Computed values

Formula  Space group  System  Method  Result  measured
cubic B4PN3  P-43m  -  PBE+D3(BJ)  VRH Poisson's ratio 0.134; empirical Vickers hardness estimate 41.10 GPa; isotropic aggregate VP 13.94 km/s; transverse acoustic velocity vT in polycrystalline form 9.063 km/s; θD from elastic constants 1527 K  -
L12 LaSn3  -  -  r2SCAN meta-GGA  VRH Poisson's ratio 0.287; isotropic aggregate VP 3.657 km/s; transverse acoustic velocity vT in polycrystalline form 1.997 km/s; θD from elastic constants 219.6 K  Debye temperature = 205 K (calorimetric, experimental value quoted from Bucher et al.)
zinc blende CdSe  -  -  optB88-vdW  VRH Poisson's ratio 0.373; isotropic aggregate VP 3.582 km/s; transverse acoustic velocity vT in polycrystalline form 1.613 km/s; θD from elastic constants 175.0 K  CdSe (P63mc): Poisson's ratio = 0.37, longitudinal speed of sound = 3.68 km/s (polycrystal, 295 K, ultrasonic pulse-echo), transverse speed of sound = 1.622 km/s (polycrystal, 295 K, ultrasonic pulse-echo), Debye temperature = 180 K
cubic TiAl3  -  -  GGA-PBEsol  VRH Poisson's ratio 0.230; isotropic aggregate VP 7.820 km/s; transverse acoustic velocity vT in polycrystalline form 4.632 km/s; θD from elastic constants 613.5 K  TiAl3 (I4/mmm): Poisson's ratio = 0.16 (single crystal), Debye temperature = 681 K (single crystal, 295 K, from elastic constants, ultrasonic velocities)
cubic LaAlO3  -  keeping the YAlO3 lattice  GGA-PBE  VRH Poisson's ratio 0.244; isotropic aggregate VP 8.355 km/s; transverse acoustic velocity vT in polycrystalline form 4.859 km/s; θD from elastic constants 739.1 K  -
diamond cubic Sn  -  -  PBE+D3(BJ)  VRH Poisson's ratio 0.277; empirical Vickers hardness estimate 3.126 GPa; isotropic aggregate VP 3.479 km/s; transverse acoustic velocity vT in polycrystalline form 1.931 km/s; θD from elastic constants 194.8 K  Debye temperature = 210 K (gray); Sn (I41/amd): Poisson's ratio = 0.36, Vickers hardness = 5 kgf/mm², or 0.049 GPa, longitudinal speed of sound = 3380 m/s, or 3.38 km/s (293 K), transverse speed of sound = 1.67 km/s (293 K, isotropic solid)
cubic Ba2OsAlS6  Fm-3m  -  GGA-PBEsol  VRH Poisson's ratio 0.318; isotropic aggregate VP 4.909 km/s; transverse acoustic velocity vT in polycrystalline form 2.537 km/s; θD from elastic constants 306.9 K  -
cubic RbCdF3  Pm-3m  -  SevenNet-0 (machine-learned potential)  VRH Poisson's ratio 0.320; isotropic aggregate VP 4.253 km/s; transverse acoustic velocity vT in polycrystalline form 2.189 km/s; θD from elastic constants 276.9 K  Poisson's ratio = 0.316 (perovskite (cubic), 298 K, Hill average from single-crystal constants, ultrasonic pulse), longitudinal speed of sound = 4.387 km/s (cubic perovskite, 298 K, Hill average of single-crystal elastic constants, ultrasonic pulse), transverse speed of sound = 2.274 km/s (cubic perovskite, 298 K, Hill average of single-crystal elastic constants, ultrasonic pulse), Debye temperature = 294.5 K (perovskite (cubic), 298 K, from elastic constants, from room-temperature elastic constants, Hill average)
cubic K2TaVO6  Fm-3m  -  GGA-PBEsol  VRH Poisson's ratio 0.258; isotropic aggregate VP 7.751 km/s; transverse acoustic velocity vT in polycrystalline form 4.425 km/s; θD from elastic constants 644.3 K  -
rock salt YAs  -  -  GGA-PBEsol  VRH Poisson's ratio 0.232; isotropic aggregate VP 5.201 km/s; transverse acoustic velocity vT in polycrystalline form 3.073 km/s; θD from elastic constants 352.5 K  -
cubic perovskite PbSnO3  -  -  GGA-PBE  VRH Poisson's ratio 0.266; isotropic aggregate VP 5.335 km/s; transverse acoustic velocity vT in polycrystalline form 3.012 km/s; θD from elastic constants 413.6 K  -
Rb4SnS4  P-43m  -  GGA-PBEsol  VRH Poisson's ratio 0.291; isotropic aggregate VP 2.881 km/s; transverse acoustic velocity vT in polycrystalline form 1.563 km/s; θD from elastic constants 161.8 K  -
pyrite-type PtSb2  Pa-3  -  GGA-PBE  VRH Poisson's ratio 0.265; isotropic aggregate VP 4.185 km/s; transverse acoustic velocity vT in polycrystalline form 2.366 km/s; θD from elastic constants 271.9 K  Debye temperature = 330 K (pyrite, single crystal, 0 K, calorimetric, approximate)
diamond cubic Si  -  -  DFT-LDA  VRH Poisson's ratio 0.234; empirical Vickers hardness estimate 9.445 GPa; isotropic aggregate VP 8.732 km/s; transverse acoustic velocity vT in polycrystalline form 5.147 km/s; θD from elastic constants 628.2 K  Poisson's ratio = 0.22 (298 K), Knoop hardness = 1150 kgf/mm² (diamond, 300 K), longitudinal speed of sound = 9101 m/s, or 9.101 km/s, transverse speed of sound = 5.32 km/s (298 K, quasi-isotropic), Debye temperature = 647 K (calorimetric, low-temperature limit, T to 0 K)
SiC7  P-43m  -  GGA-PBE  VRH Poisson's ratio 0.121; empirical Vickers hardness estimate 51.02 GPa; isotropic aggregate VP 15.25 km/s; transverse acoustic velocity vT in polycrystalline form 10.02 km/s; θD from elastic constants 1715 K  -
cubic CdSc2O4  Fd-3m  -  GGA-PBE  VRH Poisson's ratio 0.322; isotropic aggregate VP 6.763 km/s; transverse acoustic velocity vT in polycrystalline form 3.467 km/s; θD from elastic constants 486.6 K  -
zinc-blende GaP  F-43m  -  GGA-PBEsol  VRH Poisson's ratio 0.241; empirical Vickers hardness estimate 8.011 GPa; isotropic aggregate VP 6.105 km/s; transverse acoustic velocity vT in polycrystalline form 3.568 km/s; θD from elastic constants 433.6 K  Poisson's ratio = 0.31 (single crystal), Vickers hardness = 940 kgf/mm², or 9.22 GPa (sphalerite, 50 g load, square pyramid), longitudinal speed of sound = 6.3 km/s, transverse speed of sound = 3.75 km/s, Debye temperature = 445 K (cubic, 300 K)
LiI  Fm-3m  -  r2SCAN meta-GGA  VRH Poisson's ratio 0.229; isotropic aggregate VP 3.137 km/s; transverse acoustic velocity vT in polycrystalline form 1.861 km/s; θD from elastic constants 203.5 K  Poisson's ratio = 0.262 (NaCl structure, polycrystal, 298 K, Voigt-Reuss-Hill average of single-crystal constants, from single-crystal elastic constants), longitudinal speed of sound = 2.846 km/s (isotropic speed), transverse speed of sound = 1.609 km/s (NaCl structure, polycrystal, derived from elastic constants and density, VRH average), Debye temperature = 178 K (rocksalt, from elastic constants, low-temperature limit)
BaSrTi2O6  Fm-3m  -  GGA-PBE  VRH Poisson's ratio 0.233; isotropic aggregate VP 7.534 km/s; transverse acoustic velocity vT in polycrystalline form 4.444 km/s; θD from elastic constants 628.4 K  -
zinc blende AlSb  -  -  optB88-vdW  VRH Poisson's ratio 0.254; empirical Vickers hardness estimate 4.346 GPa; isotropic aggregate VP 4.655 km/s; transverse acoustic velocity vT in polycrystalline form 2.673 km/s; θD from elastic constants 282.4 K  Poisson's ratio = 0.33 (zincblende), Knoop hardness = 4 GPa, longitudinal speed of sound = 4.91 km/s, transverse speed of sound = 2.84 km/s, Debye temperature = 292 K (referred to 0 K)
zinc blende Si0.5Ge0.5  F-43m  -  r2SCAN meta-GGA  VRH Poisson's ratio 0.204; empirical Vickers hardness estimate 9.542 GPa; isotropic aggregate VP 6.598 km/s; transverse acoustic velocity vT in polycrystalline form 4.022 km/s; θD from elastic constants 476.3 K  -
SiAs2  Pa-3  on the lattice of SiP2  GGA-PBEsol  VRH Poisson's ratio 0.298; isotropic aggregate VP 6.960 km/s; transverse acoustic velocity vT in polycrystalline form 3.735 km/s; θD from elastic constants 499.5 K  -
cubic CaTiO3  Pm-3m  keeping the SrTiO3 lattice  optB88-vdW  VRH Poisson's ratio 0.239; isotropic aggregate VP 8.650 km/s; transverse acoustic velocity vT in polycrystalline form 5.067 km/s; θD from elastic constants 727.8 K  CaTiO3 (perovskite, Pnma): transverse speed of sound = 5.07 km/s (isotropic aggregate); unstrained CaTiO3 (orthorhombic, Pnma): longitudinal speed of sound = 8.84 km/s (polycrystal); unstrained CaTiO3 (perovskite, Pnma): Poisson's ratio = 0.25, Debye temperature = 750 K (from elastic constants, from room-temperature mean sound velocity)
cubic GeSb  Fm-3m  -  GGA-PBE  VRH Poisson's ratio 0.283; isotropic aggregate VP 3.927 km/s; transverse acoustic velocity vT in polycrystalline form 2.159 km/s; θD from elastic constants 244.8 K  -